First-principles data

- wurtzite CdO(11-20) surface (#186), 5.5 Å slab: PBE+D3 electron affinity 4.9 eV
- BiSbTe3 (#160), atomically thin sheet, thickness of 2 layers: PBE+D3(BJ) (remark: doubtful) electron affinity 4.4 eV
- BiSbSeS2, atomically thin sheet: PBEsol+D3(BJ) electron affinity 5.3 eV
- Al3BN4, atomically thin sheet: GGA-PBEsol electron affinity 2.4 eV
- epsilon-GaTe (#187), atomically thin sheet, thickness of 3 layers: HSE electron affinity 3.8 eV
- ordered Ga0.4Al0.6As(11-20) surface (#160), 8.1 Å slab: GGA-PBEsol electron affinity 4.2 eV
- InAgI4 (#10), atomically thin sheet, thickness of 2 layers: PBE+D3 electron affinity 5.0 eV
- GaAlNAs (R3m), (11-20) surface, 3.5 Å film: revPBE electron affinity 3.0 eV
- Ge2Sb2Se5 (#164), atomically thin sheet, layer number N = 1: HSE06@PBE electron affinity 4.5 eV
- Cd5MgS5Se (P31m), (10-10) surface, 18.6 Å film: HSE06@PBE electron affinity 4.2 eV
- CdCl2 (P-4m2), sheet, 5 layers: r2SCAN+D3(BJ) electron affinity 4.5 eV
- Ba2LaNbO6 (C2/m), (010) surface, 12.1 Å film: GGA-PBEsol electron affinity 2.4 eV
- ordered SnS0.5Se0.5(11-20) surface (#166), 8.3 Å slab: optB86b-vdW electron affinity 3.9 eV
- rutile GeO2 (P42/mnm), (100) surface, 11.1 Å film: PBE+D3 electron affinity 6.4 eV
- antifluorite Li2Se(111) surface, 17.4 Å slab: PBEsol+SOC electron affinity 1.5 eV
- orthorhombic GeSe, atomically thin sheet, thickness of 2 layers: GGA-PBE electron affinity 3.5 eV; vs measured: GeSe (Pnma): electron affinity 4.27 eV (ionisation energy less the band gap)
- InCuPI(11-20) surface (#160), 14.5 Å slab: HSE06+D4 electron affinity 3.7 eV
- CsHClF(010) surface (#46), 6.9 Å slab: GGA-PBEsol electron affinity 1.6 eV
- t-ZrO2(100) surface, 7.2 Å slab: r2SCAN+rVV10 electron affinity 2.2 eV; vs measured: ZrO2 (phase not stated): electron affinity 2.5 eV
- α-GeTe (R3m), (11-20) surface, 4.2 Å film: GGA-PBEsol electron affinity 4.1 eV; vs measured: GeTe (R3m): electron affinity 4.2 eV (2e+20 carriers per cm³, from Al-Al2O3-GeTe junction, tunnelling)
- ordered PbS0.4Se0.6(110) surface (#12), 16.4 Å slab: GGA-PBE electron affinity 3.7 eV
- chalcopyrite CuInS2 (I-42d), (110) surface, 9.9 Å film: r²SCAN electron affinity 4.4 eV; vs measured: CuInS2 (chalcopyrite, I-42d): electron affinity 4.04 eV
- ordered In0.5Ga0.5S (#164), atomically thin sheet, thickness of 2 layers: PBE+D3 electron affinity 4.5 eV
- BiSbSeTe2 (#160), atomically thin sheet, thickness of 3 layers: revPBE+D3(BJ) (remark: doubtful) electron affinity 4.3 eV